Simulation summary

Zr2GaC (P63/mmc), dilute P solute
functional: r2SCAN meta-GGA
heat of solution of P on C's site: -1.52 eV
heat of solution of P on C's site at saturation: 1.00 eV
change of volume by one atom of P on C's site: 10.8 Å³

orthorhombic Al6Fe (Cmcm, orthorhombic)
functional: r2SCAN meta-GGA
density: 3.52 g/cm³
energy above competing phases: 6 meV/atom
cohesive energy: 3.87 eV/atom
states at Fermi level: 0.33 per eV per atom
measured: density = 3.407 g/cm³ (X-ray)

tetragonal AgCuGeHgS4 (I-4, tetragonal)
functional: r2SCAN meta-GGA
bulk modulus: 69 GPa

tetragonal BaGa2Mg6 (P4/mmm, tetragonal), (112) surface plane
functional: r2SCAN meta-GGA
remark: on (112), next to Ba, Ga and Mg
energy of H2's fragments side by side in r2SCAN: -0.65 eV

rhombohedral Na8O18Si7 (R-3m, rhombohedral)
functional: r2SCAN meta-GGA
density: 3.02 g/cm³
energy above competing phases: 30 meV/atom
cohesive energy: 5.47 eV/atom

Al2Se3 (P-3m1)
functional: r2SCAN+rVV10
barrier to sliding: 1.81 meV/Å²

FeTiTaO6 (P42nm)
functional: HSE06 hybrid DFT
computed least direct gap: 3.48 eV

La8InAl7O24 (Pm-3m)
functional: r2SCANh
volume: 11.2 Å³/atom

tetragonal FeGa2Mn (P4/mmm, tetragonal)
functional: r2SCAN meta-GGA
density: 7.72 g/cm³
cohesive energy: 3.55 eV/atom
states at Fermi level: 0.35 per eV per atom

tetragonal Ba2HfO4 (I4/mmm, tetragonal), (001) surface plane
functional: r2SCAN meta-GGA
remark: on (001), next to Ba and O
barrier to splitting adsorbed H2 in r2SCAN: 0.18 eV
barrier to splitting gaseous H2 in r2SCAN: 0.074 eV
energy of H2's fragments side by side in r2SCAN: 0.02 eV
transition-state energy for splitting H2 in r2SCAN: 0.07 eV

orthorhombic Co3Fe2Th (Cmmm, orthorhombic)
functional: r2SCAN meta-GGA
density: 9.76 g/cm³
energy above competing phases: 150 meV/atom
cohesive energy: 4.96 eV/atom
states at Fermi level: 0.71 per eV per atom

monoclinic GeRb2S3 (C2/m, monoclinic)
functional: r2SCAN meta-GGA
shear modulus: 5 GPa
Young's modulus: 15 GPa

ScPd7Si2 (I4/mmm)
functional: r2SCAN meta-GGA
bulk modulus: 170 GPa

orthorhombic As2K2Si (Ibam, orthorhombic), (010) surface plane
functional: RPBE
remark: relaxed again to a volume 11% larger than its try's
adsorption energy of O by RPBE: 0.27 eV
adsorption energy of CO by RPBE: -0.13 eV
adsorption energy of O less that of CO by RPBE: 0.40 eV

triclinic Gd4O12Zr3 (P-1, triclinic), (111) surface plane, on: anion
functional: r2SCAN meta-GGA
adsorption energy of H on an anion: 0.98 eV

tetragonal B2La3N3Ru2 (I4/mmm, tetragonal), neutral nitrogen vacancy
functional: r2SCAN meta-GGA
change of the net moment by a vacancy: 1.08 μB

tetragonal LaOSbZn (P4/nmm, tetragonal)
functional: r2SCAN meta-GGA
density: 6.62 g/cm³
energy above competing phases: -70 meV/atom
cohesive energy: 4.64 eV/atom

tetragonal O4PbTi (I41md, tetragonal), neutral titanium vacancy
functional: r2SCAN+rVV10
change of the net moment by a vacancy: 2 μB

hexagonal InNi3 (P63/mmc, hexagonal)
functional: DFT (PBEsol)
remark: the magnetic order is undecided
largest atomic moment: 0.19 μB
magnetisation: 0.12 T
size of the spin polarisation at Fermi level: 64 %
lead of parallel spins over the best other order: 1 meV per magnetic atom

orthorhombic ordered MgGe0.5Si0.5N2 (Pmn21, orthorhombic), sulfur interstitial
functional: r2SCAN, against HSE06's band edges
defect's donor level, below the conduction-band bottom: 3.13 eV
defect's deepest level, from the nearer band edge: 0.83 eV

orthorhombic Co9Cu3O16 (C222, orthorhombic)
functional: r2SCAN meta-GGA
shear modulus: 65 GPa
Young's modulus: 178 GPa

tetragonal SnZn2Zr (P4/mmm, tetragonal), (111) surface plane
functional: r2SCAN meta-GGA
adsorption energy of F by r2SCAN: -1.728 eV

cubic ordered Mg0.25Zn0.75S (P-43m, cubic)
functional: r2SCAN+U, scaled to measurement
energy of Mn²⁺'s emission from r2SCAN+U: 2.20 eV

CeB4 (P4/mbm)
functional: r2SCAN meta-GGA
volume: 10.5 Å³/atom
measured: volume = 10.62 Å³/atom (diffraction)